Simulation summary

r2SCAN+U+rVV10 run on cobalt(II,III) oxide (I-4) finished: E_f = -0.98 eV atom⁻¹ [experimental value: Co3O4 (cobalt spinel): formation enthalpy = -891 kJ/mol]
r2SCAN run on MnZnSi2As4 (Pmc21) finished: E_f = -0.23 eV atom⁻¹
r2SCAN run on Zr5In3Al (P63/mcm) finished: E_f = -0.42 eV atom⁻¹
PBE run on YCoGa5 (P4/mmm) finished: E_f = -0.46 eV atom⁻¹
r2SCAN run on LiV2F7 (P-1) finished: E_f = -3.20 eV atom⁻¹
r2SCAN run on ScCoSi3 (Cmmm) finished: E_f = -0.57 eV atom⁻¹
r2SCANh run on La2PdPtBi2 (I-42d) finished: E_f = -1.23 eV atom⁻¹
PBE run on ScBeC (P63/mmc) finished: E_f = -0.46 eV atom⁻¹
r2SCAN run on CmPtAl (Pnma) finished: E_f = -1.12 eV atom⁻¹
r2SCAN run on LuPdP (P-62m) finished: E_f = -1.33 eV atom⁻¹
PBE run on K2Cu2ZrS4 (P42/mcm) finished: E_f = -1.07 eV atom⁻¹
r2SCAN run on CsCl-type PdIn finished: E_f = -0.57 eV atom⁻¹ [experimental value: formation enthalpy = -122.8 kJ/mol (powder, 320 K, liquid-tin solution calorimetry)]
PBE run on La2AgIn (Fm-3m) finished: E_f = -0.38 eV atom⁻¹
r2SCAN run on sodium silanide (Cm) finished: E_f = -0.09 eV atom⁻¹
PBE run on nickel (Fm-3m) finished: E_f = 0.00 eV atom⁻¹
r2SCAN run on La2ZrTiO6 (P21/c) finished: E_f = -3.51 eV atom⁻¹
r2SCAN run on Au4ICl7 (P1) finished: E_f = -0.35 eV atom⁻¹
PBE run on CsAl2I7 (I41) finished: E_f = -0.89 eV atom⁻¹
HSE06 run on KAg3Se2 (P-3m1) finished: E_f = -0.51 eV atom⁻¹
r2SCAN run on cesium selenide (Fm-3m) finished: E_f = -1.28 eV atom⁻¹
r2SCAN run on CaMn3Pt4O12 (Im-3) finished: E_f = -1.28 eV atom⁻¹
r2SCAN run on lithium perchlorate (Cmcm) finished: E_f = -0.64 eV atom⁻¹ [experimental value: LiClO4 (Pnma): formation enthalpy = -91 kcal/mol (298 K)]
r2SCAN run on K2Hf2O5 (Pnna) finished: E_f = -3.12 eV atom⁻¹
LAK run on K2NaP (P63/mmc) finished: E_f = -0.42 eV atom⁻¹
r2SCAN+U run on NiCoOF3 (Pmn21) finished: E_f = -1.96 eV atom⁻¹
PBE run on TlIn3S5 (C2/m) finished: E_f = -0.55 eV atom⁻¹
r2SCAN run on NbCoAs (Pnma) finished: E_f = -0.50 eV atom⁻¹
PBE run on SrWO4 (Cmcm) finished: E_f = -2.64 eV atom⁻¹ [experimental value: SrWO4 (I41/a): formation enthalpy = -1639 kJ/mol (298 K, Barin's thermochemical tables)]
r2SCAN run on KCoF4 (Cm) finished: E_f = -2.50 eV atom⁻¹
r2SCAN+rVV10 run on Cs2HgOBr2 (C2/m) finished: E_f = -1.48 eV atom⁻¹
r2SCAN run on MgTiV2N4 (Pmma) finished: E_f = -1.44 eV atom⁻¹
r2SCAN+rVV10 run on Nb2O2BrF5 (P1) finished: E_f = -2.92 eV atom⁻¹